First-principles data

We ran HSE06 on Ta4SiC2Sb (P-6m2) and found that its computed band gap is 0.00 eV. When Al3Pt2Ru2Ti (No. 99) is calculated with r2SCAN, the DOS within ~0.2 eV of EF is 0.272 states/eV per atom. We ran BEEF-vdW on Ba2NbSnO6 (Fm-3m) and found that its DOS within ~0.4 eV of EF is 0.167 states/eV per atom, its GH is 63.18 GPa, its E_VRH is 161.4 GPa, its highest phonon frequency at q = 0 for the cell used in the calculation is 692.3 1/cm, its ν_VRH is 0.277 and its polycrystalline longitudinal sound velocity is 5.726 km s⁻¹. We ran PET-OMAD-S+D3(BJ) (machine-learned potential) on ordered In0.75Ga0.25As (No. 25) and found that its highest phonon frequency at q = 0 for the cell used in the calculation is 249.6 1/cm. We ran HSE06 on PbSiSn2 (No. 156) and found that its DOS within ~0.2 eV of EF is 0.104 states/eV per atom, its GH is 26.22 GPa, its E_VRH is 66.06 GPa, its C11 is 81.03 GPa, its C12 is 30.25 GPa and its C13 is 22.40 GPa. When Pd2SrZr (No. 123) (-0.5% (001) biaxial strain) is calculated with r2SCAN, the lattice constant a is 3.434 Å, the mean NN distance is 2.949 Å, the minimum first-shell distance around Zr is 2.818 Å and the longest Zr bond length in the first coordination shell is 2.818 Å. When AcH6Rh (No. 166) is calculated with PBEsol+SOC, the electron effective mass m* is 0.48 m_e. We ran HSE06 on KMgP (No. 129) and found that its computed band gap is 2.53 eV. When CoFe3Mn2 (No. 123) (at 10 GPa) is calculated with PBEsol+SOC (remark: doubtful), the magnetization M is 0.41 Bohr magnetons per atom. In experiments on C2FeN2S2 (C2/m), the band gap is 3.2 eV (powder, diffuse reflectance). We ran evGW0@r2SCAN on C2FeN2S2 (No. 2) and found that its computed band gap is 1.39 eV. When ordered Sc0.5Al0.5N (No. 160) is calculated with PBEsol0, the computed smallest valence-to-conduction band gap at the same k-point is 4.594 eV. When AlCaCu (No. 189) is calculated with PBEsol, the lowest q = 0 optical phonon frequency ν_opt (minus sign if imaginary) is 95.51 1/cm, the 300 K lattice-scattering resistivity in the basal plane is 14.93 μΩ-cm, the c-axis ρe-ph at 300 K is 16.48 μΩ-cm, the electron-phonon interaction constant lambda is 0.306 and the mean free path le of conduction electrons at 300 K is 9.717 nm. When C2NaS2 (No. 12) is calculated with r2SCAN, the εs is 7.7. When MgSe3Zn2 (No. 156) is calculated with optB86b-vdW, the electron effective mass m* is 0.11 m_e. We ran HSE06+D3(BJ) on Al2Br6Ra (No. 146) and found that its computed smallest valence-to-conduction band gap at the same k-point is 4.436 eV, its GH is 3.22 GPa, its E_VRH is 8.74 GPa, its C11 is 15.91 GPa, its C12 is 8.94 GPa and its C13 is 5.42 GPa. We ran r2SCAN on β-cobalt pyroarsenate and found that its formation energy per atom is -1.28 eV/atom.